Computed values

BaSeO4 (F-43m) by WC → computed bandgap 3.35 eV
Mg2Br3I (P3m1) by LDA → computed bandgap 2.73 eV
SiC (Cm), +0.8% uniaxial strain along [010] by Tersoff (force field) (remark: doubtful: it relaxed to a cell whose proportions differ from the given one's by over 8%) → strain energy 0.548 meV/atom, σ (uniaxial, tension positive) 1.954 GPa
TiTaGe2Si2 (F222) by PBEsol → V/N 14.9 Å³ per atom
Cs2RbNi3F9 (P63/mmc) by r2SCAN → largest atomic spin magnetic moment 1.740 μB
Ru2CoIrSi8 (R-3m) by PBEsol → average DOS within approximately ±0.4 eV of the Fermi level 0.437 states/eV per atom
TiNb3O8 (Immm) by MACE-MPA-0 (machine-learned potential) → ΔHf -2.74 eV/atom
Cr2Nb2C3 (I4/mmm) by LDA → average DOS within approximately ±0.2 eV of the Fermi level 0.906 states/eV per atom, electron spin polarization in an energy window around EF 9.41 %, largest atomic spin magnetic moment 0.223 μB
fluorite ZrO2 by PBEsol → polycrystalline shear modulus in the Voigt-Reuss-Hill approximation 111.0 GPa, E_Hill 290.8 GPa, energy relative to the P21/c phase 47.93 meV/atom, isotropic Poisson ratio (VRH) 0.310, longitudinal sound velocity vl (polycrystalline) 7.995 km/s; vs experimental value: Young's modulus 200 GPa (cubic, ceramic, 293 K), Poisson's ratio 0.31 (cubic, 298 K); ZrO2 (monoclinic, P21/c): shear modulus 97 GPa (polycrystal, extrapolated to zero porosity); ZrO2 (phase not stated): longitudinal speed of sound 7020 m/s (ceramic, sample density 5.70 g/cm3)
Ga2Al2AsSb3 (P-4m2) by PBEsol → ΔHf -0.14 eV/atom
hexagonal diamond Si (P63/mmc), +0.5% uniaxial strain along [1-100] by PBEsol → lattice parameter a 3.839 Å, cell parameter along the c axis 6.322 Å, mass per unit volume 2.319 g cm⁻³, mean NN distance 2.350 Å, min. Si–1NN distance 2.350 Å, d_max from Si to its first coordination shell 2.367 Å; vs experimental value: unstrained Si (Fd-3m): density 2.33 g/cm³ (bulk); unstrained Si (δ-Si, α-La type, P63/mmc): a = 3.8, c = 6.28 Å (decompressed from β-Si)
Ni2HfSnO6 (R3) by PET-OMat-S (machine-learned potential) → V/N 11.5 Å³ per atom
GaAl3B2As6 (Cm) by LDA → computed bandgap 0.31 eV
Ca2CuO2Cl2 (I4/mmm) by LDA → V/N 14.8 Å³ per atom; vs experimental value: volume 15.99 Å³/atom (diffraction)
Ca2Ir2O5 (Pbam) by LDA (remark: doubtful: it includes the strain energy of another functional's geometry) → ΔHf -1.94 eV/atom
CuMnSb (I-4m2) by PBEsol → net spin moment 0.00 μB/atom